Simulation summary

When tetragonal Zr4CN (#119) is calculated with r2SCAN, the density is 6.387 g/cm3, the mean distance to the closest neighbouring atom is 2.267 Å, the lattice parameter a is 4.577 Å, the unit-cell parameter c is 9.700 Å and the Zr-site bond length averaged over the 3 nearest neighbours is 2.285 Å.
When 2H-NbSe2 is calculated with LDA, the mean density of states in a window of roughly ±0.2 eV centred on E_F is 0.938 states/eV per atom.
We ran AM05 on tetragonal SrLu2S2H4 (#139) (+1% uniaxial strain along [100]) and found that its ΔE vs. the undeformed cell is 0.636 meV atom⁻¹ and its σ (uniaxial, tension positive) is 1.426 GPa.
When tetragonal MgGeP2 (#122) is calculated with r2SCAN, the G_H is 35.73 GPa, the VRH Young's modulus is 92.04 GPa, the c11 is 113.7 GPa, the c12 is 51.40 GPa, the c13 is 58.96 GPa and the c33 is 88.01 GPa.
We ran PBEsol on tetragonal Ti3Mo3C4N2 (#99) and found that its minimum optical phonon frequency ω_min at the Γ point (imaginary modes negative) is 101.4 cm-1.
When BaCaSi4 (I-4m2) is calculated with r2SCAN+SOC, the mean density of states in a window of roughly ±0.2 eV centred on E_F is 0.294 states/eV per atom.
We ran PBEsol on InGa5Al2P8 (R3m) (remark: without LO-TO splitting) and found that its maximum zone-center phonon frequency (no LO-TO splitting) is 458 cm-1.
When NiSi2 (Fm-3m) is calculated with optB86b-vdW (remark: without LO-TO splitting), the maximum zone-center phonon frequency (no LO-TO splitting) is 317 cm-1.
When tetragonal Be4SeTe3 (#115) (at 2 GPa) is calculated with PET-OMAD-S (machine-learned potential), the V/N is 20.1 A^3/atom.
We ran PBEsol on orthorhombic InGa4N5 (#44) and found that its CBM effective mass is 0.12 m_e.
When trigonal AgCu3Ga2 (#156) is calculated with SCAN, the V/N is 13.7 A^3/atom.
When stannite-type Cu2HgGeS4 is calculated with PBEsol+D3(BJ), the V/N is 19.1 A^3/atom. As measured, Cu2HgGeS4 (I-42m) has a volume of 19.84 Å³/atom (diffraction).
We ran SOGGA on orthorhombic RbMgAuS2 (#67) (remark: without LO-TO splitting) and found that its maximum zone-center phonon frequency (no LO-TO splitting) is 375 cm-1.
When orthorhombic Sc2ZrGa (#25) is calculated with HSE06 (remark: doubtful: it includes the strain energy of another functional's geometry), the enthalpy of formation is -0.28 eV atom⁻¹.
When rhombohedral Mg2RhAl3 (#166) is calculated with PET-MAD-S 1.6 (machine-learned potential), the V/N is 16.7 A^3/atom.
When tetragonal Cs2SeCl4Br2 (#139) is calculated with r2SCAN, the minimum optical phonon frequency ω_min at the Γ point (imaginary modes negative) is 41.26 cm-1, the relative permittivity ε_r (electronic contribution, averaged over directions) is 3.467, the long-wavelength refractive index n_∞ averaged over polarisation directions is 1.862 and the linear birefringence (e-ray index minus o-ray index) is 0.104.
When orthorhombic Mo2AsP (#26) is calculated with HISS, the calculated band-gap energy is 0.00 eV.
When monoclinic Sc2GeSe4 (#12) is calculated with PBEsol, the bulk modulus is 51 GPa.
We ran DD-r2SCANH on K2Ti2O5 (C2/m) and found that its calculated band-gap energy is 6.62 eV.
When orthorhombic Al2Te5 (#36) is calculated with r2SCAN+rVV10, the calculated band-gap energy is 1.32 eV.
We ran HSE03 on rhombohedral CdGaSbS (#160) (-0.8% biaxial strain in the (11-20) plane) and found that its calculated band-gap energy is 0.71 eV.
When trigonal In6P3AsSb2 (#156) is calculated with r2SCAN (remark: without LO-TO splitting), the maximum zone-center phonon frequency (no LO-TO splitting) is 317 cm-1.
We ran HISS on hexagonal Tl2Ag2SeTe (#187) and found that its calculated band-gap energy is 0.44 eV.
When Pt2CuAs (Fm-3m) is calculated with r2SCAN, the mean density of states in a window of roughly ±0.2 eV centred on E_F is 0.605 states/eV per atom, the avg. Fermi velocity v_F is 5.367 10⁵ m/s, the Drude plasma energy ħω_p averaged over directions is 6.477 eV and the mean ρ_0 × λ over crystal directions is 7.960 10⁻¹⁶ Ω m².